GGA-PBEsol predicts that Hf2CoPd3Ge3 [Amm2, no. 38] has a volume per atom of 15.6 Å³ per atom.
GGA-PBEsol gives LaPdAs [P-6m2] a second-order elastic constant C13 of 54.52 GPa, a second-order elastic constant C33 of 137.6 GPa, a second-order elastic constant C44 of 37.71 GPa, a ν_VRH of 0.316, a longitudinal wave velocity of the polycrystalline aggregate of 4.444 km/s and a shear sound speed (polycrystalline) of 2.304 km/s.
r²SCAN gives titanium monocarbide (TiC) [P6_3/mmc, no. 194] a volume per atom of 10.8 Å³ per atom. In experiments on TiC (Fm-3m), the volume is 10.13 Å³/atom (diffraction).
HSE06+BSE gives wurtzite-derived beryllium silicon nitride (+1.5% biaxial (001) strain at constant perpendicular cell length) a RI at 589 nm (incl. excitons) of 2.151.
r²SCAN predicts that YGa12 [Fm-3m, no. 225] has a ν_VRH of 0.316, a longitudinal wave velocity of the polycrystalline aggregate of 4.192 km/s, a shear sound speed (polycrystalline) of 2.174 km/s and a Debye temperature (elastic) of 257.2 K.
r²SCAN gives ordered Cd0.25Mg0.75S0.625Te0.375 [P3m1, no. 156] (biaxially strained by -1% in the (0001) plane) an effective mass of electrons of 0.29 m_e.
DD-r2SCANH gives C5H13Cl3N2Mg [P2_1, no. 4] a theoretical E_gap of 9.14 eV.
r²SCAN predicts that MgCdPbSnTe4 [P2/m] has a volume per atom of 30.5 Å³ per atom.
GGA-PBEsol predicts that ordered Hf0.5Ti0.5TaSi4 [P2, no. 3] has an E_f of -0.60 eV per atom.
HSE06 gives LuMn6Se8 [Fm-3m, no. 225] (remark: not the ground state) a volume per atom of 31.4 Å³ per atom.
r²SCAN gives Zr2Ta2NbCo [C2/m, no. 12] (under uniaxial strain of -1% in the [001] direction) a maximum distance from Zr to its first-shell neighbors of 3.390 Å and a mean strain normal to the load axis of 0.324 %.
HSE06 gives MnFeCo3Ni3 [Cccm, no. 66] a magnetic moment per atom of 1.87 Bohr magnetons per atom.
r²SCAN predicts that an isolated sheet of ScSbSe3 has a unit cell dimension a of 3.967 Å, an avg. NN distance r_NN of 2.730 Å, a thickness between the outermost atoms of 6.529 Å, a shortest Sc–neighbor distance in the first coordination shell of 2.622 Å and a maximum distance from Sc to its first-shell neighbors of 2.878 Å.
MACE-MPA-0 (machine-learned potential) predicts that Na2BrI [R-3m] (P2/m order with 50% unlike pairs) has a volume per atom of 31.2 Å³ per atom.
PET-OMat-S (machine-learned potential) gives Ba2PdS [Imma] a Hill shear modulus of 17.54 GPa, a VRH Young's modulus of 44.68 GPa, a max. Γ phonon freq. (computed cell) of 182.9 1/cm, a relative energy vs. R-3m ordering of -1.496 meV/atom, a ν_VRH of 0.274 and a longitudinal wave velocity of the polycrystalline aggregate of 3.368 km/s.
HSE06+D3 predicts that C4H4Br2 [P-1, no. 2] has a mass density of 2.304 g/cm3, an avg. NN distance r_NN of 1.241 Å, a unit cell dimension a of 4.367 Å, a b-axis length of 5.660 Å, a cell length c of 12.45 Å and a mean first-shell distance at the Br site of 1.874 Å.
r2SCAN+D3(BJ) gives WMoSSe2Te [P3m1] a unit cell dimension a of 3.321 Å, a cell length c of 26.30 Å, a mass density of 7.897 g/cm3, an avg. NN distance r_NN of 2.549 Å, a shortest Se–neighbor distance in the first coordination shell of 2.530 Å and a maximum distance from Se to its first-shell neighbors of 2.535 Å.
SCAN+rVV10 gives Ir4Zn3Sn [I4/mmm] an electronic density of states near the Fermi level (within about 0.2 eV) of 0.231 states/eV per atom.
PET-OMat-S (machine-learned potential) gives Tm2PdPtAs2 [P-4m2, no. 115] a second-order elastic constant C44 of 49.71 GPa, a ν_VRH of 0.334, a longitudinal wave velocity of the polycrystalline aggregate of 3.908 km/s, a shear sound speed (polycrystalline) of 1.951 km/s and a Debye temperature (elastic) of 235.3 K.
PBE0-1/3 gives Cu4MnSi2S7 [C2, no. 5] a theoretical E_gap of 4.01 eV.
rev-vdW-DF2 gives CrTe2 [C2/m] a magnetic moment per atom of 0.80 Bohr magnetons per atom. When CrTe2 (P-3m1) is measured, the saturation moment per atom is 0.5667 μB.
r²SCAN gives RuAl2 [Pnma] a theoretical E_gap of 0.00 eV. In the lab, RuAl2 (Fddd) shows a band gap of 0.3 eV (polycrystal, 95% dense, Arrhenius fit of resistivity above 500 K).
PET-OMat-S (machine-learned potential) gives NbGa12 [Im-3, no. 204] a K_0 of 63 GPa.
HSE06+D3 gives C4H5N3O2 [P1, no. 1] (under uniaxial strain of +2% in the [010] direction) a theoretical E_gap of 3.41 eV.
GW (G0W0@PBE) predicts that SnAsS3 [C2/m] (remark: doubtful) has an optical constant k at λ = 589 nm of 0.006 and a RI at 193 nm of 1.664.
r²SCAN predicts that Hf2ZrTiN4 [Pmmm] has a unit cell dimension a of 3.165 Å, a b-axis length of 4.487 Å, a cell length c of 6.332 Å, a mass density of 10.19 g/cm3 and an avg. NN distance r_NN of 2.212 Å.
HSE06 predicts that HgInPS [R3m, no. 160] (using the HgInPSe cell parameters) has a theoretical E_gap of 0.68 eV.
GGA-PBEsol gives Hf3Co8Au [R3m] an electronic density of states near the Fermi level (within about 0.4 eV) of 1.302 states/eV per atom, a spin polarization near the Fermi level of -39.69 % and a highest spin magnetic moment among all atomic sites of 0.919 μB.
TM predicts that NbW2Al [P4/mmm, no. 123] (P4/mmm-type order, 67% pairs of dissimilar atoms) has an electronic density of states near the Fermi level (within about 0.4 eV) of 0.729 states/eV per atom.
HSE12 gives LaCoNiGa5 [C2/m] an electronic density of states near the Fermi level (within about 0.4 eV) of 0.266 states/eV per atom.
r²SCAN gives YLuBi [P4/nmm, no. 129] a volume per atom of 28.6 Å³ per atom.
MS-PBEl predicts that Se3Te2 [Cc, no. 9] has a theoretical min. direct gap of 1.146 eV. In experiments on Te0.4Se0.6 (alloy, P3121), the band gap is 1.25 eV (film, transmittance and reflectance).